Computed values

* W2O3(PO4)2 (Pnma, orthorhombic): DFT (r2SCAN) (remark: without LO-TO splitting) highest zone-center phonon 1254 cm-1
* CaGe4O9 (C2, monoclinic): DFT (r2SCAN) (remark: without LO-TO splitting) highest zone-center phonon 904 cm-1
* AgGaTeSe (Cc, monoclinic): r²SCAN+rVV10 (remark: without LO-TO splitting) highest zone-center phonon 235 cm-1
* SrAl2Sb2 (R-3m): r²SCAN+rVV10 (remark: without LO-TO splitting) highest zone-center phonon 409 cm-1
* La3ONSe2 (C2/m, monoclinic): DFT (r2SCAN) (remark: without LO-TO splitting) highest zone-center phonon 526 cm-1
* Cd2GeSiAs4 (I-4, tetragonal): r²SCAN+rVV10 (remark: without LO-TO splitting) highest zone-center phonon 381 cm-1
* K2V3O8 (P4bm, tetragonal): r²SCAN+U (remark: without LO-TO splitting) highest zone-center phonon 1009 cm-1 [lab value: highest zone-centre phonon 972 cm⁻¹ (fresnoite, single crystal, polarised Raman scattering)]
* Pb2ZrTiO6 (P4mm, tetragonal): DFT (r2SCAN) (remark: without LO-TO splitting) highest zone-center phonon 769 cm-1
* Ba2YNbO6 (I4/m, tetragonal): DFT (r2SCAN) (remark: without LO-TO splitting) highest zone-center phonon 795 cm-1 [lab value: Ba2YNbO6 (Fm-3m): highest zone-centre phonon 806 cm⁻¹ (powder, Raman)]
* ScAlO3 (R-3, rhombohedral): DFT (r2SCAN) (remark: without LO-TO splitting) highest zone-center phonon 709 cm-1
* Mn3FeS4 (P-43m, cubic): DFT (r2SCAN) (remark: has imaginary modes; without LO-TO splitting) highest zone-center phonon 323 cm-1
* BaV10O15 (Cmce, orthorhombic): r²SCAN+U (remark: without LO-TO splitting) highest zone-center phonon 649 cm-1
* GaVO3 (Pnma, orthorhombic): r²SCAN+U (remark: has imaginary modes; without LO-TO splitting) highest zone-center phonon 688 cm-1
* BaPH (R3m, rhombohedral): DFT (r2SCAN) (remark: without LO-TO splitting) highest zone-center phonon 2210 cm-1
* K4CuV5O15Cl (P4, tetragonal): DFT (r2SCAN) (remark: without LO-TO splitting) highest zone-center phonon 1046 cm-1
* Na14Mn2O9 (P-3): r²SCAN+U (remark: without LO-TO splitting) highest zone-center phonon 494 cm-1